First-principles data

CrPtGa in P3m1
functional: MACE-MPA-0 (machine-learned potential)
remark: without LO-TO splitting
maximum zone-center phonon frequency (no LO-TO splitting): 216 1/cm

HfAg₂Se₃ in C2/m, no. 12
functional: r2SCAN meta-GGA
remark: doubtful
hole conductivity effective mass (directional harmonic mean): 0.820 m_e

SiCP₂ in Pmn2₁, no. 31
functional: r2SCAN+D3(BJ)
E_f: 0.36 eV/atom

C₆H₈N₂ in P2₁/c, no. 14, at a pressure of 6 GPa
functional: rVV10
remark: without LO-TO splitting
maximum zone-center phonon frequency (no LO-TO splitting): 3108 1/cm

InNi₃ in I4/mmm, no. 139
functional: HSE06 hybrid DFT
calculated band-gap energy: 0.00 eV
experiment: InNi3 (P63/mmc): band gap = 0 eV (a metal, no gap)

B2 RhZr
functional: vdW-DF-cx
bulk modulus B0: 185 GPa

MoCuF₆ in P3, no. 143
functional: GGA-PBEsol
remark: doubtful
magnetic moment per atom: 0.12 μB/atom

GaHgLa in P6₃/mmc, no. 194
functional: GGA-PBEsol
electronic density of states near the Fermi level (within about 0.2 eV): 0.789 states/eV per atom

As8O8Te3S in P4/mmm
functional: GGA-PBEsol
electronic density of states near the Fermi level (within about 0.4 eV): 0.119 states/eV per atom

Ni₄Zr₃Ge₂Si₂ in Immm, no. 71, under biaxial strain of +3% in the (010) plane
functional: DFT-LDA
electronic density of states near the Fermi level (within about 0.4 eV): 0.446 states/eV per atom

ZnMg₂O₃ in I4/mmm, no. 139, under biaxial strain of -0.5% in the (100) plane
functional: DFT-LDA
calculated band-gap energy: 2.33 eV

LaCsTe₂ in P6₃/mmc, no. 194
functional: r2SCAN meta-GGA
electron effective mass m*: 0.58 m_e

Ga₅As₂Bi₃ in I4̄m2, no. 119, fixed Ga₅As₂Sb₃ cell
functional: r2SCAN-L
electronic density of states near the Fermi level (within about 0.2 eV): 0.034 states/eV per atom

UCoGa in P-62m, +2.4% biaxial strain in the (0001) plane, other dimensions held
functional: TM
electronic density of states near the Fermi level (within about 0.2 eV): 1.049 states/eV per atom
spin polarization near the Fermi level: 28.75 %
max. atomic spin moment ms: 1.672 Bohr magnetons

Li₂RbCsBr₄ in Imm2, no. 44
functional: GGA-PBEsol
V/N: 32.1 Å^3/atom

GaAuCl₄ in P1̄, no. 2, fixed HgGaCl₄ cell
functional: rev-vdW-DF2
average nearest-neighbor distance: 2.223 Å
avg. NN distance at the Au site (2 neighbors): 2.345 Å